Computed values

Formula & Symmetry & Method & Remark & Bulk modulus [GPa] & observed \\
\hline
Zr5In & P-62m & PET-OMat-S (machine-learned potential) & - & 90 & - \\
Na$_{2}$CdI$_{4}$ & I$\bar{4}$2m & DFT (PBEsol) & - & 3 & - \\
CaSb$_{2}$ (calcium diantimonide) & Cmcm & DFT (PBEsol) & - & 47 & CaSb2 (P21/m): bulk modulus = 34.7 GPa (powder, synchrotron X-ray diffraction in a diamond anvil cell) \\
HgGa4As4S & R3m & PET-OMAD-S (machine-learned potential) & - & 62 & - \\
TiVSi & P4/nmm & MACE-MPA-0 (machine-learned potential) & doubtful: the cell is unstable against strain in DFT & 138 & - \\
TiNbGe & Pmm2 & SevenNet-0 (machine-learned potential) & - & 169 & - \\
Pd$_{2}$CuAl & Cmmm & DFT (PBEsol) & - & 181 & - \\
Ga$_{5}$AlP$_{2}$As$_{4}$ & R3 & GFN1-xTB (tight binding) & - & 56 & - \\
Li$_{2}$SiO$_{3}$ (dilithium metasilicate) & Cc & DFT (PBEsol) & - & 74 & - \\
Cs$_{3}$OI & Pm$\bar{3}$m & DFT (PBEsol) & - & 17 & - \\
Ga$_{6}$P$_{2}$AsSb$_{3}$ & P3m1 & PET-MAD-S 1.6 (machine-learned potential) & - & 59 & - \\
BaPbSe$_{2}$ & P4/mmm & PET-OMat-S (machine-learned potential) & - & 39 & - \\